Crystal  Symmetry  System  Functional  Remark  E_vac − E_F [eV]  measured
Al4Ni3Pt (100)  Cmmm  14.6 Å film  DFT-PBEsol  -  4.36  -
ZrGa2-type Al2Ti (010)  -  18.1 Å film  DFT-PBEsol  -  4.33  -
tantalum(IV) carbide  -  slab model of the (110) surface, about 8 Å thick, with Nb for the outermost Ta  DFT-PBEsol  -  3.85  -
anti-NiAs-type niobium(III) nitride (10-10)  -  7.7 Å film  DFT (r2SCAN)  -  3.62  NbN (phase not stated): work function 3.92 eV
rock-salt indium monophosphide (110)  Fm-3m  9.8 Å film  DFT (r2SCAN)  -  4.74  InP (F-43m): work function 4.65 eV ((110) face)
rock-salt indium mononitride (001)  -  4.7 Å film  DFT-PBEsol  doubtful  4.33  -
Ni4WHf  -  slab model of the (100) surface, about 8 Å thick ({001} on the underlying tetragonal axes)  DFT-PBEsol  -  4.98  -
hcp Hf  P63/mmc  (0001) surface, 22.7 Å film  DFT-PBE  -  4.37  Hf (hcp, P63/mmc): work function 3.6 eV (polycrystal)
Sn2PdAu  -  slab model of the (11-20) surface, about 8 Å thick, with Pb for the outermost Sn  DFT (r2SCAN)  -  4.14  -
hexagonal tungsten silicide (0001)  P6422  4.4 Å film  DFT-PBE  -  4.35  WSi2 (I4/mmm): work function 4.62 eV
D023-Ga3Zr (100)  -  10.0 Å film  DFT (r2SCAN)  -  4.10  -
D019 SnNi3 (0001)  -  4.2 Å film  DFT-PBEsol  -  4.75  -
SrAlGeH  P3m1  (11-20) surface, 6.4 Å film  DFT-PBEsol  -  4.06  -
VO2  -  (100) film, about 11 Å thick  RPBE  -  5.63  -
ruthenia (001)  P42/mnm  10.8 Å film  rev-vdW-DF2  -  4.62  RuO2 (tetragonal, P42/mnm): work function 5.2 eV
Pt2STe  -  neutral S vacancy in a sheet, 36-atom cell  WC  doubtful  4.54  -